Simulation summary

cesium rubidium indium fluoride Cs2RbInF4 in P2/m / hybrid DFT (HSE06) / computed band gap 4.2 eV
Hg2SeTe in Pmn21 / TPSS / computed band gap 0.0 eV
chalcopyrite AlGaN2, -2.25% biaxial strain in the (001) plane / WC / computed band gap 3.0 eV
germanium(IV) selenide in I-42d, -1.5% biaxial strain in the (110) plane / MN15 / computed band gap 4.1 eV [lab value: unstrained GeSe2 (amorphous): optical gap 2.1 eV (298 K)]
Mg2ZnCd3Se4Te2 in Cm / evGW@r²SCAN / computed band gap 2.1 eV
ZnCaLi2Rb2Se4 in C222 / GW (G0W0@r²SCAN) / computed band gap 3.8 eV
FeCo intermetallic in Amm2 / DFT (r2SCAN) (remark: doubtful: it relaxed to a cell whose proportions differ from the given one's by over 8%) / computed band gap 0.0 eV [lab value: FeCo (phase not stated): band gap 0 eV (metallic, no gap)]
K3CsSSe in R3m / DFT-PBEsol / computed band gap 2.0 eV
Ta8CuRuRh2 intermetallic in I4/mmm, on the lattice of Zr8CuRuRh2 / hybrid DFT (HSE06) / computed band gap 0.0 eV
BaCaMg intermetallic in I4mm, +2% biaxial strain in the (110) plane, other dimensions held / hybrid DFT (HSE06) / computed band gap 0.0 eV
hafnium titanium niobium nitride HfTi4NbN6 in P4/mmm / hybrid DFT (HSE06) / computed band gap 0.0 eV
HSe in P-1 / BEEF-vdW / computed band gap 0.5 eV
MgCd2STe2 in Imm2 / evGW0@r²SCAN / computed band gap 2.0 eV
NiTiAl2 intermetallic in P3m1 / HSE12+SOC / computed band gap 0.0 eV
InGa3N4 in Amm2, -2% biaxial strain in the (001) plane / DD-r²SCANH / computed band gap 2.1 eV [lab value: In0.25Ga0.75N (alloy, wurtzite, P63mc): band gap 2.71 eV (film, spectroscopic ellipsometry)]
rubidium magnesium indium chloride RbMgInCl6 in P312 / DD-PBE0 / computed band gap 7.3 eV
Sr2Ag3 intermetallic in Immm / hybrid DFT (HSE06) (remark: doubtful: it relaxed to a cell whose proportions differ from the given one's by over 8%) / computed band gap 0.0 eV
baddeleyite-type hafnium(IV) oxide / vdW-DF2 / computed band gap 4.0 eV [lab value: band gap 5.9 eV]
scandium aluminum nitride Sc6AlN7 in Immm / MVS / computed band gap 0.6 eV
TiGe3O8 in C2/m, on the lattice of SnGe3O8 / hybrid DFT (HSE06) / computed band gap 3.4 eV
lithium lead tin chloride Li2PbSnCl6 in R3 / HISS / computed band gap 4.8 eV
indium monochloride in P63/mmc / AM05 / computed band gap 2.4 eV
barium chromium fluoride BaCrF6 in R-3m, at 4 GPa / SOGGA11 / computed band gap 0.0 eV
potassium silver thorium sulfide K2Ag2ThS4 in C2/m, -1.6% uniaxial strain along [100] / hybrid DFT (HSE06) / computed band gap 2.5 eV
barium magnesium oxide Ba3MgO in Pm-3m / HISS / computed band gap 0.0 eV
Mg2ZnAs2 in P3m1, -0.75% biaxial strain in the (0001) plane / DFT (r2SCAN) / computed band gap 1.0 eV
Zn2HgCdMg2Te6 in P2, -1.2% biaxial strain in the (001) plane / r²SCAN+SOC / computed band gap 0.7 eV
La3Ga2 in I4/mmm, +3% biaxial strain in the (001) plane / SCAN+rVV10 / computed band gap 0.0 eV
triberyllium dinitride in P63/mmc, +2.4% biaxial strain in the (0001) plane / RS-DDH / computed band gap 5.3 eV [lab value: Be3N2 (Ia-3): band gap 3.8 eV (film, ellipsometry)]
Al2ZnSe2S2 in P2 / LDA+U / computed band gap 2.4 eV
zinc mercury sulfide Zn5Hg3S8 in P3m1 / EV93 / computed band gap 0.9 eV
Li2Cs2SeTe in P4mm / TPSSh / computed band gap 3.1 eV